First-principles data

Au₄MgSc (space group C2/m) by r2SCAN => calculated band gap 0.0 eV
SmTlGeS₄ (space group P2₁/m) by HSE06 (remark: 4f levels left out) => calculated band gap 2.9 eV
Rh₂FeCa₂ (space group Immm) by HSE06 => calculated band gap 0.0 eV
rosiaite-type SrSb₂O₆ by GW (G0W0@r2SCAN) => calculated band gap 5.7 eV; vs expt.: band gap = 5.0 eV (powder, optical)
Pt₄Ni₄W (space group I4/mmm) by r2SCAN => calculated band gap 0.0 eV
Y₄SiBr₆ (space group Pbam) by HSE06 => calculated band gap 0.0 eV
KTi2Se4 (space group P2/m) by HSE06 => calculated band gap 0.4 eV
AgLaOS (space group P4bm) by HSE06 => calculated band gap 2.7 eV
MnCeCsTe₃ (space group Cmcm) by HSE06 => calculated band gap 2.4 eV
FeAl2O4 (space group Imma) by HSE06 => calculated band gap 3.1 eV
Rb3Ac(AsO4)2 (space group P-3m1) by HSE06 => calculated band gap 5.5 eV
C₂₂H₁₄N₂ (space group P-1) by HSE06 => calculated band gap 3.2 eV